Simulation summary

[HSE06 hybrid DFT] zirconium disilicide (ZrSi2) (space group Cmcm): calculated electronic band gap = 0.0 eV [lab value: band gap = 0 eV (metallic, no gap)]
[optB88-vdW] Mo8Pd (space group I4/mmm): calculated electronic band gap = 0.0 eV
[DFT-LDA] Bi2Cd2Sr (space group P-3m1): lowest ω_opt(Γ) (< 0 if imaginary) = 36.37 1/cm
[rev-vdW-DF2] Br6Li2Ti (space group P-31m): calculated direct gap E_g,dir = 1.405 eV
[MACE-MPA-0 (machine-learned potential)] Cu6S8SnTe (space group F-43m): heat of formation = -0.1 eV per atom
[SCAN] Al2STe2 (space group Imm2): directional harmonic mean hole mass ⟨1/m_h*⟩⁻¹ = 0.585 m₀
[r2SCAN meta-GGA] Au4Pd4Zr (space group I4/mmm): D(E) averaged from about 0.2 eV below to about 0.2 eV above E_F = 0.247 states/eV per atom
[r2SCAN-L] S6Te2VW3 (space group Imm2) (remark: doubtful: it includes the strain energy of another functional's geometry): heat of formation = -0.7 eV per atom
[r2SCAN meta-GGA] Bi2CN2O2 (space group P-3m1): heat of formation = -0.6 eV per atom
[PET-OMAD-S (machine-learned potential)] Ag4Ba2PbSn3 (space group P-4m2): stiffness matrix element C11 = 79.62 GPa, stiffness matrix element C12 = 33.44 GPa, stiffness matrix element C13 = 45.38 GPa, stiffness matrix element C33 = 76.14 GPa, stiffness matrix element C44 = -14.92 GPa
[MS0] CdHgZn4O6 (space group P3m1): volume per atom = 14 A^3/atom
[DFT (PBEsol)] INaO2Sr2 (space group R-3m): lowest ω_opt(Γ) (< 0 if imaginary) = 43.81 1/cm, mean electronic dielectric constant ε_∞ = 3.814, orientationally averaged refractive index in the long-wavelength limit = 1.953
[r2SCAN meta-GGA] AlB2-type hafnium diboride: volume per atom = 10 A^3/atom [lab value: volume = 9.90 Å³/atom (diffraction)]
[SevenNet-l3i5 (machine-learned potential)] F6In2Li (space group P321): volume per atom = 15 A^3/atom
[DFT (PBEsol)] S4SnSr3 (space group Pm-3m): bulk elastic modulus = 55 GPa
[HSE06 hybrid DFT] Ir2P2Sr (space group I4/mmm), +3% [110] uniaxial strain: D(E) averaged from about 0.2 eV below to about 0.2 eV above E_F = 0.329 states/eV per atom, E_strain = 14.87 meV atom⁻¹, tension-positive uniaxial stress = 8.296 GPa